DFT results

## Fe5Ga3 in Cmmm
revTPSS results
largest atomic moment: 2.23 μB
magnetisation: 1.28 T
size of the spin polarisation at Fermi level: 42 %
lead of parallel spins over the best other order: 58 meV per magnetic atom

## Sc2Mg2Co in I4/mmm
r2SCAN+rVV10 results
largest atomic moment: 1.48 μB
magnetisation: 0.00 T
size of the spin polarisation at Fermi level: 0.00 %
lead of parallel spins over the best other order: -7 meV per magnetic atom

## Fe5Pd4 in I4/mmm
r2SCAN results
largest atomic moment: 3.20 μB
magnetisation: 1.59 T
size of the spin polarisation at Fermi level: 65 %
lead of parallel spins over the best other order: 80 meV per magnetic atom

## MgMnO3 ilmenite
r2SCAN results
largest atomic moment: 2.50 μB
magnetisation: 0.00 T
lead of parallel spins over the best other order: -2 meV per magnetic atom
experimental value: ordered moment = 2.527 μB (for Mn, 3 K, powder neutron diffraction)